CsNaCuP [P2$_{1}$/m] by DFT-PBEsol => a-axis length 6.355 Å, lattice parameter b 5.254 Å, c 6.689 Å, volumetric mass density 3.773 g/cm^3, average distance from each atom to its closest neighbor 2.728 Å, β (conventional cell) 99.25 °
GaB5P6 [Cm], neutral Ga-on-B antisite (site 2 of 5), 24-atom cell by hybrid DFT (HSE06) => calculated largest eigenvalue gap in the neighborhood of the Fermi level 0.966 eV, calculated E$_{LUMO}$ − E$_{HOMO}$ 0.966 eV
Hf$_{3}$GaN$_{2}$ [P6$_{3}$/mmc] by hybrid DFT (HSE06) => bulk modulus 197 GPa
Au3Ag2Bi3 [P63/mcm], neutral Ag-on-Au antisite, 32-atom cell by r²SCAN-L (remark: doubtful: the cells may differ in a second way, such as a distortion that only some of them made, so their differences needn't come from the stated change) => DOS near E$_{F}$ (about ±0.4 eV) 0.355 states/eV per atom
SrBiO$_{3}$ [C2/c], Pb dopant on a Bi site (PbBi) (site 2 of 2), 1 in every 8 substituted by DFT (r2SCAN) => calculated largest eigenvalue gap in the neighborhood of the Fermi level 0.360 eV, calculated E$_{LUMO}$ − E$_{HOMO}$ 0.000 eV
HfPd$_{5}$In$_{4}$ [P4/mmm] by hybrid DFT (HSE06) (remark: doubtful: it includes the strain energy of another functional's geometry) => formation energy per atom -0.7 eV per atom
C40 titanium disilicide [P6$_{2}$22] by DFT (LDA) (remark: doubtful: it includes the strain energy of another functional's geometry) => formation energy per atom -0.6 eV per atom; vs measured: TiSi2 (Fddd): formation enthalpy -170 kJ/mol (give or take 0.029, by high-temperature calorimetry)
Sc6Te2Se [C2/m], (010) surface, 5.7 Å film by DFT-PBEsol => DOS near E$_{F}$ (about ±0.2 eV) 1.234 states/eV per atom
ordered InTe$_{0.25}$S$_{0.75}$ [Pm] by DFT-PBEsol => average distance from S to its 3 nearest neighbors 2.570 Å, average distance from Te to its 3 nearest neighbors 2.863 Å
ordered NbWS$_{3.5}$Te$_{0.5}$ [P3m1] by HSE06+D3(BJ) => formation energy per atom -1.0 eV per atom
HCuTlSeO$_{5}$ [P2$_{1}$/m], Al dopant on a Tl site (AlTl), 1 in every 4 substituted by r²SCAN+rVV10 (remark: not the ground state) => net spin magnetic moment per cell 2 Bohr magnetons, largest on-site spin moment 0.579 Bohr magnetons
CuAgB$_{2}$S$_{4}$ [I$\bar{4}$] by DFT-PBEsol => bulk modulus 115 GPa
BaLaNO(11$\bar{2}$0) slab [R3m], 5.7 Å thick by r²SCAN+rVV10 => γ$_{surf}$ 1.3 J/m²
W2C [P-31m], (11-20) surface, 5.2 Å film by DFT (r2SCAN) => γ$_{surf}$ 3.4 J/m²
Ag$_{3}$In [Pmmn] by r²SCAN+rVV10 => calculated bandgap energy 0.0 eV
cadmium(II) oxide (CdO) [Pm$\bar{3}$n], (111) facet, 5.4 Å thick by DFT-PBEsol => electron affinity 4.7 eV
AuAg5Te8 [I-4], neutral Au interstitial, 28-atom cell, from the pure elements by DFT-PBEsol => formation energy 0.2 eV
InGaAl3As3Sb2 [C222] by DFT (r2SCAN) => volume per atom 26 Å³ per atom
ScZrPtPd(110) slab [F$\bar{4}$3m], 7.0 Å thick by MS1 => vacuum work function 3.6 eV
BaIrGa$_{2}$ [R$\bar{3}$m] by hybrid DFT (HSE06) => calculated bandgap energy 0.0 eV
low-cristobalite aluminum orthophosphate(110) slab, 5.1 Å thick by HSE06@PBE => ionisation energy 9.8 eV
Zr$_{3}$Nb$_{2}$Ge$_{3}$ [P6$_{3}$/mcm], neutral vacancy on the Nb sublattice (VNb), supercell size: 32 atoms by r²SCAN+D3(BJ) => DOS near E$_{F}$ (about ±0.4 eV) 0.512 states/eV per atom
ZrFeSb(10$\bar{1}$0) slab [P6$_{3}$mc], 11.2 Å thick by DFT (r2SCAN) => DOS near E$_{F}$ (about ±0.2 eV) 0.460 states/eV per atom, electron spin polarization in an energy window around E$_{F}$ -26.61 %, largest on-site spin moment 3.028 Bohr magnetons
Pt3NiAl5 [P3m1] by DFT-PBEsol => DOS near E$_{F}$ (about ±0.2 eV) 0.489 states/eV per atom
PtPbAsO$_{6}$ [P312], neutral Li interstitial (Li$_{i}$), supercell size: 27 atoms by DFT (LDA) => DOS near E$_{F}$ (about ±0.4 eV) 0.297 states/eV per atom
Ti$_{2}$NbCN$_{2}$ [I4/mmm], neutral native C interstitial (C$_{i}$), 30-atom simulation cell, with respect to the elemental phases by rev-vdW-DF2 (remark: doubtful: it includes the strain energy of another functional's geometry) => formation energy 5.0 eV
Cd4Hg2S5Se [P3m1], Bi substituting for Hg (next to 1 S and 3 Se), 1 in 6 by B3LYP (remark: doubtful: a hybrid seldom loses a moment, so this one has probably kept a false state from its start) => calculated largest eigenvalue gap in the neighborhood of the Fermi level 1.328 eV, calculated E$_{LUMO}$ − E$_{HOMO}$ 0.000 eV, net spin magnetic moment per cell 0.006 Bohr magnetons, largest on-site spin moment 0.002 Bohr magnetons
ordered Mg$_{0.125}$Cd$_{0.5}$Zn$_{0.375}$O [P3m1] by hybrid DFT (HSE06) => calculated largest eigenvalue gap in the neighborhood of the Fermi level 1.041 eV, calculated E$_{LUMO}$ − E$_{HOMO}$ 1.041 eV
cadmium selenide (CdSe) [R3m], neutral Li interstitial (Li$_{i}$), Se-rich limit, 24-atom supercell by DFT (r2SCAN) => formation energy 0.0 eV
ordered LiBa$_{0.5}$Ca$_{0.5}$P(11$\bar{2}$0) slab [P$\bar{3}$m1], 11.0 Å thick by DFT-PBEsol => ionisation energy 3.4 eV
CoPtZn$_{2}$(110) slab [Fm$\bar{3}$m], 4.2 Å thick by DFT-PBEsol => calculated bandgap energy 0.0 eV
MoReS$_{4}$ [Pc], 2D sheet, 2-layer stack by optB88-vdW => cleavage energy E$_{cl}$ 0.5 J/m²